DFT results

HSE06 hybrid DFT gives Cd2Nb2O7 [C2/m] a density ρ of 5.080 g/cm3, an avg. NN distance r_NN of 1.919 Å, a lattice parameter along the a axis of 6.760 Å, a cell parameter along the b axis of 9.459 Å, a lattice parameter c of 5.447 Å and a lattice angle β of the conventional cell of 101.2 degrees. Measurements on Cd2Nb2O7 (cubic, Fd-3m) find a density of 6.28 g/cm³ (298 K).
DFT-LDA predicts that corundum-type gallium sesquioxide has a calculated E_g^dir of 2.996 eV. In experiments on it, the smallest direct gap is 5.3 eV (α (corundum)).
HSEsol gives Ag1 Cu1 Ga4 Ni6 [I4/mmm, no. 139] a calculated bandgap energy of 0.00 eV.
r2SCAN meta-GGA gives Hf7 Ni6 [R-3m, no. 166] a ΔH_f of -0.33 eV/atom.
MACE-MPA-0 (machine-learned potential) gives Fe1 Mn5 Pd6 [C2/m, no. 12] (remark: not the ground state) an atomic volume of 15.1 Å³/atom.
vdW-DF2 predicts that SnClI [Pnma] has an atomic volume of 36.6 Å³/atom.
r2SCAN+D3(BJ)-ATM+SOC predicts that Au1 Rh7 [Fm-3m, no. 225] has a calculated bandgap energy of 0.00 eV.
vdW-DF2 gives Hf1 Pb1 Rh1 [Pnma, no. 62] a mean density of states in a window of roughly ±0.4 eV centred on E_F of 0.578 states/eV per atom.
EV93 predicts that Ag6ZnGa [P-6m2] (remark: doubtful: the k-mesh, or the interpolation on it, may be too coarse) has a mean density of states in a window of roughly ±0.2 eV centred on E_F of 0.292 states/eV per atom.
DFT (PBEsol) gives Al5 Co1 Cu2 Ni2 [P4mm, no. 99] a lowest optical phonon frequency at Γ (imaginary shown as negative) of 92.92 cm^-1.
r2SCAN-L gives NbAg [P4/mmm] a calculated bandgap energy of 0.00 eV.
SOGGA predicts that CsRbHg2SbP [P-3m1] has a ΔH_f of -0.27 eV/atom.
BEEF-vdW predicts that Ba1 Cs2 Te4 Zn2 [C2/m, no. 12] has a shear modulus (VRH average) of 9.12 GPa, a Young's modulus E in the Hill approximation of 22.77 GPa, a ν (Hill average) of 0.248, a polycrystalline longitudinal elastic wave velocity v_l of 2.429 km s⁻¹ and an isotropic aggregate V_S of 1.406 km s⁻¹.
DFT-LDA gives Ag2 Cu2 S4 Ti1 [I-42m, no. 121] a ΔH_f of -0.65 eV/atom.
r2SCAN meta-GGA predicts that Li2 Mn1 Sc1 Se4 [P2/m, no. 10] has a lattice parameter along the a axis of 6.539 Å, a cell parameter along the b axis of 3.806 Å, a lattice parameter c of 6.709 Å, a density ρ of 4.514 g/cm3, an avg. NN distance r_NN of 2.659 Å and a lattice angle β of the conventional cell of 108.8 degrees.
r2SCAN meta-GGA gives As1 Cu2 Na1 Se4 [P-42m, no. 111] (on the lattice of AgCu2AsSe4) (remark: doubtful: it relaxed to a cell whose proportions differ from the given one's by over 8%) a mean density of states in a window of roughly ±0.2 eV centred on E_F of 0.346 states/eV per atom.
r2SCAN meta-GGA predicts that As4 Cu2 Sr3 Zn2 [P-3m1, no. 164] has a lattice parameter along the a axis of 4.240 Å, a lattice parameter c of 15.83 Å, a density ρ of 5.528 g/cm3 and an avg. NN distance r_NN of 2.685 Å.
MACE-MPA-0 (machine-learned potential) predicts that C2 In1 Sn1 V4 [P-6m2, no. 187] has an atomic volume of 13.6 Å³/atom.
DFT (PBEsol) gives Al3 Si2 Y2 [C2/m, no. 12] (-2.4% biaxial strain in the (100) plane) an atomic volume of 18.0 Å³/atom. Measurements on unstrained Al3 Si2 Y2 (C2/m) find a volume of 19.11 Å³/atom (293 K, diffraction).
r2SCAN meta-GGA gives La2 Mg2 P1 Sb2 [I4/mmm, no. 139] a density ρ of 5.093 g/cm3, an avg. NN distance r_NN of 2.799 Å, a lattice parameter along the a axis of 4.788 Å, a lattice parameter c of 17.09 Å and a mean bond length between the P site and its 6 nearest neighbours of 2.552 Å.
DFT (PBEsol) predicts that Ag3 Ba2 Cu1 O4 [C2/m, no. 12] (+2.4% biaxial strain in the (001) plane, other dimensions held) has a direction-averaged hole mass m_h (harmonic mean) of 0.762 m0, a strain energy of 9.661 meV per atom and a mean in-plane stress σ_∥ (positive = tensile) of 3.717 GPa.
r2SCAN meta-GGA predicts that Cu1 Pt2 Zn1 [I4/mmm, no. 139] has an atomic volume of 13.9 Å³/atom.
HSEsol predicts that C10H14N4NiO10 [P-1] has a magnetic moment of 0.05 μ_B/atom.
vdW-DF3-opt2 gives Ba2AsH [P4/nmm] (remark: without LO-TO splitting) a highest optical phonon frequency at Γ of 933 cm^-1.